DFT results

| Crystal | Symmetry | System | Functional | Remark | Result | experimental value |
|---|---|---|---|---|---|---|
| YAlPAs | Pmm2 | at 1 GPa | DFT-PBE | - | cell length a 4.096 Å; lattice parameter b 4.185 Å; lattice parameter c 6.220 Å; density ρ 3.454 g/cc; mean NN distance 2.512 Å; mean bond length between the Y site and its 4 nearest neighbours 2.726 Å | - |
| ordered Ga$_{0.75}$Al$_{0.25}$P | Amm2 | -1% biaxial strain in the (001) plane | DFT-PBE | - | cell length a 3.857 Å; lattice parameter b 7.710 Å; lattice parameter c 11.11 Å; density ρ 3.621 g/cc; mean NN distance 2.374 Å; shortest Al nearest-neighbour distance 2.372 Å | - |
| BC$_{2}$N | P222$_{1}$ | -0.8% biaxial strain in the (010) plane | DFT-PBEsol | - | cell length a 3.553 Å; lattice parameter b 3.642 Å; lattice parameter c 3.559 Å; density ρ 3.522 g/cc; mean NN distance 1.540 Å; shortest N nearest-neighbour distance 1.541 Å | - |
| PbSb2Te4 | R-3m | +1.5% biaxial strain in the (0001) plane | r²SCAN+rVV10 | - | cell length a 4.433 Å; lattice parameter c 41.64 Å; density ρ 6.755 g/cc; mean NN distance 3.106 Å; shortest Sb nearest-neighbour distance 3.028 Å; longest Sb–neighbour distance in the first coordination sphere 3.202 Å | unstrained PbSb2Te4 (R-3m): a = 4.35, c = 41.712 Å (X-ray diffraction) |
| TmLa | P$\bar{6}$m2 | - | DFT-PBE | - | cell length a 3.733 Å; lattice parameter c 5.977 Å; density ρ 7.088 g/cc; mean NN distance 3.685 Å; shortest La nearest-neighbour distance 3.685 Å; longest La–neighbour distance in the first coordination sphere 3.733 Å | - |
| KNaH2S2 | Pm | - | DFT-PBE | - | cell length a 4.224 Å; lattice parameter b 4.938 Å; lattice parameter c 6.329 Å; density ρ 1.638 g/cc; mean NN distance 1.859 Å; lattice angle β of the conventional cell 99.99 ° | - |
| Ba$_{2}$GaTaO$_{6}$ | Fm$\bar{3}$m | - | DFT-r2SCAN | - | cell length a 8.071 Å; density ρ 7.850 g/cc; mean NN distance 2.176 Å | - |
| Ti2CrMnO6 | P1 | - | PBE+U | - | cell length a 5.119 Å; lattice parameter b 5.182 Å; lattice parameter c 5.564 Å | - |
| hexagonal Laves phase NbFe$_{2}$ | - | -3% biaxial strain in the (0001) plane | DFT-PBEsol | doubtful | cell length a 4.574 Å; lattice parameter c 7.940 Å; density ρ 9.444 g/cc; mean NN distance 2.420 Å; shortest Fe nearest-neighbour distance 2.243 Å; longest Fe–neighbour distance in the first coordination sphere 2.399 Å | unstrained NbFe2 (C14, P63/mmc): a = 4.83, c = 7.89 Å |
| SnGe | Imm2 | -2% uniaxial strain along [010] | DFT-r2SCAN | - | cell length a 4.331 Å; lattice parameter b 4.248 Å; lattice parameter c 18.61 Å; density ρ 5.569 g/cc; mean NN distance 2.606 Å; shortest Ge nearest-neighbour distance 2.542 Å | - |
| PbCaZr$_{2}$O$_{6}$ | P4/mmm | - | DFT-PBEsol | - | cell length a 5.829 Å; lattice parameter c 4.121 Å; density ρ 6.235 g/cc; mean NN distance 2.228 Å | - |
| Sr$_{2}$ZrRuO$_{6}$ | I4/m | - | DFT-PBE | - | cell length a 5.704 Å; lattice parameter c 8.169 Å; density ρ 5.793 g/cc; mean NN distance 2.138 Å | - |
| hcp ruthenium | - | - | DFT-PBEsol | - | cell length a 2.692 Å; lattice parameter c 4.243 Å; density ρ 12.61 g/cc; mean NN distance 2.630 Å; shortest Ru nearest-neighbour distance 2.630 Å; longest Ru–neighbour distance in the first coordination sphere 2.692 Å | a = 2.704, c = 4.281 Å (hcp), density = 12.3 g/cm³ (hcp, 300 K) |
| Na$_{2}$ScBiSb | P4/nmm | at 2 GPa | DFT-PBEsol | - | cell length a 4.170 Å; lattice parameter c 16.14 Å; density ρ 4.990 g/cc; mean NN distance 2.983 Å; shortest Bi nearest-neighbour distance 2.974 Å; longest Bi–neighbour distance in the first coordination sphere 3.338 Å | - |
| Hf$_{2}$Ti$_{3}$CN$_{4}$ | C2/m | - | DFT (LDA) | - | cell length a 9.667 Å; lattice parameter b 4.322 Å; lattice parameter c 6.832 Å; density ρ 9.303 g/cc; mean NN distance 2.133 Å; lattice angle β of the conventional cell 134.7 ° | - |
| Ga$_{3}$Al$_{3}$NP$_{5}$ | Cm | +1% uniaxial strain along [010] | DFT-PBE | - | cell length a 13.98 Å; lattice parameter b 3.825 Å; lattice parameter c 8.976 Å; density ρ 3.304 g/cc; mean NN distance 2.236 Å; shortest Ga nearest-neighbour distance 2.036 Å | - |
| ordered Cd$_{0.375}$Zn$_{0.625}$ | Pmm2 | at 3 GPa | DFT-PBEsol | - | cell length a 2.841 Å; lattice parameter b 9.028 Å; lattice parameter c 5.013 Å; density ρ 8.577 g/cc; mean NN distance 2.744 Å; shortest Cd nearest-neighbour distance 2.766 Å | - |
| TaMoS$_{2}$Te$_{2}$ | P3m1 | - | PBE+D3(BJ) | - | cell length a 3.391 Å; lattice parameter c 12.72 Å; density ρ 7.814 g/cc; mean NN distance 2.544 Å; shortest Te nearest-neighbour distance 2.720 Å; longest Te–neighbour distance in the first coordination sphere 2.778 Å | - |
| tungsten trioxide | Cmcm | - | DFT-PBEsol | - | cell length a 5.450 Å; lattice parameter b 5.464 Å; lattice parameter c 7.506 Å; density ρ 6.889 g/cc; mean NN distance 1.821 Å | WO3 (P21/c): density = 7.16 g/cm³ (crystalline, approximate) |
| BaSrSb4O12 | P2/m | -0.75% biaxial strain in the (001) plane | DFT-PBE | - | cell length a 5.334 Å; lattice parameter b 9.241 Å; lattice parameter c 5.715 Å; density ρ 5.329 g/cc; mean NN distance 2.087 Å; shortest Ba nearest-neighbour distance 2.686 Å | - |
| Pd$_{3}$Ni$_{4}$ | R$\bar{3}$m | spins ferromagnetic | DFT-PBEsol | - | cell length a 2.625 Å; lattice parameter c 43.62 Å; density ρ 10.60 g/cc; mean NN distance 2.489 Å | - |
| Ca$_{4}$ZnO$_{5}$ | I4/mmm | - | DFT-PBE | - | cell length a 3.384 Å; lattice parameter c 23.49 Å; density ρ 3.774 g/cc; mean NN distance 2.274 Å; shortest O nearest-neighbour distance 2.182 Å; longest O–neighbour distance in the first coordination sphere 2.473 Å | - |
| TiSiTe$_{2}$ | Pmm2 | at 3 GPa | rev-vdW-DF2 | - | cell length a 3.691 Å; lattice parameter b 3.712 Å; lattice parameter c 6.798 Å; density ρ 5.904 g/cc; mean NN distance 2.688 Å; shortest Te nearest-neighbour distance 2.677 Å | - |
| FeNiBAs | Pm | at 6 GPa | DFT-PBEsol | - | cell length a 5.344 Å; lattice parameter b 2.909 Å; lattice parameter c 5.754 Å; density ρ 7.832 g/cc; mean NN distance 2.093 Å | - |
| InGaPAs | R3m | +1.5% biaxial strain in the (0001) plane | DFT (LDA) | - | cell length a 4.095 Å; lattice parameter c 19.80 Å; density ρ 5.030 g/cc; mean NN distance 2.458 Å; shortest P nearest-neighbour distance 2.458 Å; longest P–neighbour distance in the first coordination sphere 2.527 Å | - |
| iron(II) selenate | Cmcm | - | DFT-PBEsol | not the ground state | cell length a 6.407 Å; lattice parameter b 6.960 Å; lattice parameter c 5.839 Å; density ρ 5.072 g/cc; mean NN distance 1.784 Å | - |
| MgZnSn2O6 | R3 | - | DFT-PBEsol | - | cell length a 5.293 Å; lattice parameter c 14.10 Å; density ρ 6.161 g/cc; mean NN distance 2.038 Å; shortest Zn nearest-neighbour distance 2.033 Å; longest Zn–neighbour distance in the first coordination sphere 2.033 Å | - |
| HfSi$_{3}$CGe$_{3}$ | Pmm2 | -2% biaxial strain in the (100) plane | DFT-PBEsol | - | cell length a 3.928 Å; lattice parameter b 7.031 Å; lattice parameter c 5.450 Å; density ρ 5.435 g/cc; mean NN distance 2.164 Å; shortest Hf nearest-neighbour distance 2.168 Å | - |
| Al$_{3}$Ta$_{3}$N$_{8}$ | Pm | +1.5% biaxial strain in the (001) plane | DFT-PBEsol | - | cell length a 8.012 Å; lattice parameter b 3.353 Å; lattice parameter c 7.891 Å; density ρ 6.476 g/cc; mean NN distance 1.904 Å; shortest N nearest-neighbour distance 1.847 Å | - |
| HfWTi$_{3}$C$_{5}$ | R3m | -1% biaxial strain in the (0001) plane | DFT-PBE | - | cell length a 3.083 Å; lattice parameter c 38.42 Å; density ρ 8.914 g/cc; mean NN distance 2.180 Å; shortest C nearest-neighbour distance 2.165 Å; longest C–neighbour distance in the first coordination sphere 2.281 Å | - |
| LiVP$_{3}$O$_{10}$H | C2 | - | DFT-PBEsol | - | cell length a 9.208 Å; lattice parameter b 8.829 Å; lattice parameter c 6.249 Å; density ρ 2.199 g/cc; mean NN distance 1.526 Å; lattice angle β of the conventional cell 112.1 ° | - |
| GeSiCSn | P3m1 | +3.6% uniaxial strain along [0001] | DFT-PBEsol | - | cell length a 3.688 Å; lattice parameter c 6.396 Å; density ρ 5.102 g/cc; mean NN distance 2.117 Å; shortest Sn nearest-neighbour distance 2.261 Å; longest Sn–neighbour distance in the first coordination sphere 2.261 Å | - |